Calculated properties

LaC6 in P63/mmc by LAK → density of states within about 0.4 eV of the Fermi energy 0.208 states/eV per atom
Bi2TiAlO6 in P4/mmm by DFT (PBE) → cell volume per atom 11.8 A^3/atom
zinc oxide (ZnO) by DFT (PBE) → cell parameter a 3.279 Å, c-axis length 5.294 Å, density 5.481 g/cm³, average nearest-neighbor distance ⟨dNN⟩ 1.999 Å, distance from zinc to the closest atom in its first coordination shell 1.999 Å, longest Zn–neighbour distance in the first coordination sphere 2.007 Å; vs experiment: a = 3.249, c = 5.204 Å (wurtzite), density = 5606 kg/m³ (hexagonal, 293 K)
WTiO4 in Cmmm by DFT (PBEsol) (remark: doubtful: it includes the strain energy of another functional's geometry) → ΔHf -2.48 eV atom⁻¹
ordered Sn0.5Si0.5C in P3m1 by DFT (PBEsol) → cell parameter a 3.320 Å, c-axis length 10.95 Å, density 5.426 g/cm³, average nearest-neighbor distance ⟨dNN⟩ 1.973 Å
zirconium diboride (ZrB2) in P6/mmm, constrained to the TaB2 lattice by DFT (PBE) → elastic constant C33 644.8 GPa, elastic constant C44 367.1 GPa, Poisson's ratio (Hill) 0.177, polycrystalline longitudinal elastic wave velocity vl 10.72 km/s, polycrystalline transverse sound velocity 6.720 km/s, θD^el 1054 K; vs experiment: unstrained ZrB2 (P6/mmm): Poisson's ratio = 0.11 (polycrystal), Debye temperature = 585 K (calorimetric, low temperature, acoustic modes only convention, low-temperature heat capacity); unstrained ZrB2 (hexagonal, P6/mmm): C33 = 436 GPa, C44 = 248 GPa
SnSi3O8 in P2/m, +1.8% shear strain between [010] and [100] by rigid-ion Morse (force field) → E(ε) − E(0) 0.676 meV per atom, σ_shear 1.506 GPa
α-VSr2O4 by DFT (PBE) → cell parameter a 3.826 Å, c-axis length 12.75 Å, density 5.161 g/cm³, average nearest-neighbor distance ⟨dNN⟩ 2.110 Å; vs experiment: a = 3.837, c = 12.569 Å (single crystal, single-crystal diffraction)
W3MoGe3Si5 in Cm, -1.6% uniaxial strain along [001] by SCAN → density of states within about 0.4 eV of the Fermi energy 0.142 states/eV per atom
Al3P2As in P3m1 by PET-OMAD-S (machine-learned potential) → incompressibility 78 GPa
InGaTe3 in C2/m by DFT (PBEsol) → density of states within about 0.2 eV of the Fermi energy 0.206 states/eV per atom
HfZrPb2O6 in P4mm by DFT (PBE) → CBM effective mass 0.33 m₀
TaNbN2 in Cm, +1.2% uniaxial strain along [001] by DFT-LDA → cell parameter a 10.32 Å, cell length b 5.742 Å, c-axis length 5.227 Å, density 11.25 g/cm³, average nearest-neighbor distance ⟨dNN⟩ 2.074 Å, distance from niobium to the closest atom in its first coordination shell 2.037 Å
Ta3Nb3C4 in P3m1 by PET-OMAD-S (machine-learned potential) → ΔHf -0.43 eV atom⁻¹
CuPt-ordered Ga0.5Al0.5As in R3m by DFT (PBEsol) → cell volume per atom 23.3 A^3/atom
Mo4S3Se2Te3 in Pm, under biaxial strain of +3% in the (001) plane by DFT-LDA → theoretical energy band gap 0.30 eV
PdNi in Pm-3m by MEAM (force field) (remark: without LO-TO splitting) → highest Γ-point phonon frequency 274 cm⁻¹
WNbS4 in P-6m2 by rev-vdW-DF2 → density of states within about 0.2 eV of the Fermi energy 0.433 states/eV per atom
copper(II) selenide (CuSe) in Fm-3m by DFT (PBEsol) → cell volume per atom 16.1 A^3/atom; vs experiment: CuSe (P63/mmc): volume = 19.31 Å³/atom (diffraction)
simple cubic antimony, at p = 2 GPa by LAK (remark: doubtful) → density of states within about 0.2 eV of the Fermi energy 0.460 states/eV per atom
AlScBiLaO6 in P42/m by DFT (PBE) (remark: doubtful: it includes the strain energy of another functional's geometry) → ΔHf -2.82 eV atom⁻¹
PbVO4 in I41/amd by PET-OMat-S (machine-learned potential) → cell volume per atom 14.7 A^3/atom
Co2PtNi in Cmmm by r2SCAN+rVV10 → density of states within about 0.2 eV of the Fermi energy 0.750 states/eV per atom, mean Fermi velocity ⟨vF⟩ 4.091 10⁵ m/s, spin polarisation of the electronic states near the Fermi level -61.78 %, maximum local spin moment 2.004 μ_B
SnCu2GeO6 in R3, at p = 4 GPa by DFT (PBEsol) → Fermi-level density of states 0.541 states/eV per atom, spin polarisation of the electronic states near the Fermi level -100 %, maximum local spin moment 0.653 μ_B